Compound & Space group & Case & Functional & Theoretical smallest direct gap [eV] & expt. \\
\hline
2H-tin disulfide & - & based on the r²SCAN-rVV10 crystal structure & G₀W₀@r²SCAN, plus r²SCAN's shift by spin-orbit coupling & 2.99 & smallest direct gap 2.88 eV (CdI2 type (C6), direct transition, optical absorption) \\
gadolinium iron borate & R32 & - & vdW-DF-cx & 1.05 & - \\
alpha-SnS & Pnma & - & DFT-PBEsol & 0.65 & smallest direct gap 1.3 eV (orthorhombic, bulk) \\
ZB gallium arsenide & - & single point on the r2SCAN geometry & DD-RSH-CAM with spin-orbit coupling & 1.42 & band gap 1.43 eV (bulk) \\
Mn5Si3O12 & Ia-3d & - & HSEsol & 2.82 & - \\
skutterudite cobalt triantimonide & - & - & r²SCAN+rVV10 & 0.48 & band gap 0.03 eV (skutterudite, ultraviolet photoemission spectroscopy) \\
NaCl-type rubidium iodide & - & based on the r²SCAN-rVV10 crystal structure & PBEsol-1/2 & 5.92 & band gap 6.1 eV (rocksalt) \\
PbCuAsS3 & Pmn21 & - & HSE06+D3 & 1.72 & band gap 1.33 eV (295 K) \\